DFT results

Calculations on Ag2LaYS4 [I-4m2] with HSE06 yield a density of 4.972 g/cm³, a mean distance to the nearest neighbour of 2.744 Å, a lattice constant a of 5.484 Å, a lattice constant c of 12.70 Å and a mean distance from the Ag site to its 6 nearest neighbours of 3.019 Å.

Calculations on Ru2CaBa3Se9 [P-3m1, trigonal] with r²SCAN yield a density of 5.605 g/cm³, a mean distance to the nearest neighbour of 2.695 Å, a lattice constant a of 7.349 Å, a lattice constant c of 8.646 Å and a mean distance from the Se site to its first shell of neighbours of 2.458 Å.

With r²SCAN, we obtain for Au3K2FrSb2 [R-3m, rhombohedral] a density of 7.175 g/cm³, a mean distance to the nearest neighbour of 3.054 Å, a lattice constant a of 6.448 Å, a lattice constant c of 21.90 Å and a mean distance from the Au site to its 2 nearest neighbours of 2.668 Å.

Calculations on A-type Eu2O3 [P-3m1] with PBEsol yield a density of 8.329 g/cm³, a mean distance to the nearest neighbour of 2.313 Å, a lattice constant a of 3.735 Å, a lattice constant c of 5.808 Å and a mean distance from the Eu site to its 7 nearest neighbours of 2.404 Å. In the lab, Eu2O3 (Ia-3) shows a density of 7.42 g/cm³ (approximate).

Calculations on Zn7Ru [Fm-3m, cubic] (ε_[001] = +1%, uniaxial) with r²SCAN yield a density of 8.404 g/cm³, a mean distance to the nearest neighbour of 2.680 Å, a shortest distance from Ru to its first shell of neighbours of 2.680 Å, a longest distance from Ru to its first shell of neighbours of 2.698 Å and a mean transverse strain of -0.348 %.

Calculations on Mg3CdS3Te [R3m, rhombohedral] with PBEsol yield a density of 3.344 g/cm³, a mean distance to the nearest neighbour of 2.513 Å, a lattice constant a of 8.329 Å, a lattice constant c of 10.14 Å and a mean distance from the Mg site to its 4 nearest neighbours of 2.532 Å.

With r²SCAN, we obtain for TlTiBr6 [R-3, rhombohedral] a density of 4.957 g/cm³, a mean distance to the nearest neighbour of 2.574 Å, a lattice constant a of 6.772 Å, a lattice constant c of 18.51 Å and a mean distance from the Tl site to its 6 nearest neighbours of 3.002 Å.

Calculations on calcite-type AlBO3 [R-3c] with r²SCAN yield a density of 3.606 g/cm³, a mean distance to the nearest neighbour of 1.488 Å, a lattice constant a of 4.465 Å, a lattice constant c of 13.73 Å and a mean distance from the Al site to its 6 nearest neighbours of 1.923 Å. When AlBO3 (R-3c) is measured, a = 4.464, c = 13.745 Å (diffraction).